In experiments on LiGaO2 (Pna21), the volume is 10.75 Å³/atom (diffraction).
Q: What does MACE-MPA-0+D3(BJ) (machine-learned potential) give for LiGaO₂ (lithium gallium oxide) (P4₁2₁2)?
A: The cell volume per atom is 11.4 Å³ per atom.

Task: estimate the r²SCAN result for TiSiO₄ (I4₁md) (on the lattice of GeSiO4).
Answer: calculated bandgap energy 2.17 eV

Q: What does PBEsol give for SnCdSSe (R3m)?
A: The me* is 0.49 m_e.

Task: estimate the PBE result for BAlP₂ (P3m1).
Answer: me* 0.29 m_e